Calculations on TiGeSi2O8 (space group P3m1, No. 156) (at 10 gigapascals) with rigid-ion Morse (force field) yield a V/N of 18.0 A^3/atom.
With r2SCAN+rVV10, we obtain for Li2TaNbO6 (space group C2, No. 5) a V/N of 11.6 A^3/atom.
Calculations on Ce2YLuO6 (space group P3m1, No. 156) with PBEsol yield a V/N of 13.8 A^3/atom.
With Stillinger-Weber (force field), we obtain for Hg3Zn3S5Se (space group P3m1, No. 156) a V/N of 22.8 A^3/atom.
With PBEsol, we obtain for VW4Ge3Si7 (space group Cm) (-3.6% biaxial strain in the (100) plane) a V/N of 12.9 A^3/atom.
With r2SCAN, we obtain for CsLiMoO4 (space group F-43m) a V/N of 21.3 A^3/atom.
Calculations on TaNb3C2N2 (space group Pmm2, No. 25) with PET-OMAD-S (machine-learned potential) yield a V/N of 11.0 A^3/atom.
Calculations on CoNiSnSi (space group P4mm) (-0.5% biaxial strain in the (001) plane) with r2SCAN yield a V/N of 13.6 A^3/atom.
Calculations on Au (space group Fm-3m) with LAK yield a V/N of 19.3 A^3/atom. In the lab, it shows a volume of 16.96 Å³/atom (diffraction).
With PBEsol, we obtain for wurtzite InN (space group P63mc) (+1.6% uniaxial strain along [0001]) a V/N of 15.5 A^3/atom. When unstrained InN (P63mc) is measured, the volume is 15.39 Å³/atom (diffraction).
With PET-OMat-S (machine-learned potential), we obtain for Ni7Al2Ga2 (space group P-6m2, No. 187) a V/N of 12.4 A^3/atom.
With PBEsol, we obtain for NaLa2FeO6 (space group R-3, No. 148) a V/N of 12.1 A^3/atom.
Calculations on Sn2SeTe (space group P4/mmm, No. 123) ((100) biaxial strain, ε = +2.25%) with r2SCAN+rVV10 yield a V/N of 30.2 A^3/atom.
Calculations on CdSnO2 (space group P4/nmm, No. 129) with PET-MAD-S 1.6+D3(BJ) (machine-learned potential) yield a V/N of 15.9 A^3/atom.
With PBE, we obtain for TiV2WN4 (space group Pmm2) (-0.8% biaxial strain in the (001) plane) a V/N of 9.2 A^3/atom.
With PW91, we obtain for rutile cobalt(II) fluoride ((001) biaxial strain, ε = +1.6%) a V/N of 12.2 A^3/atom. Experiment gives unstrained CoF2 (P42/mnm) a volume of 11.68 Å³/atom (diffraction).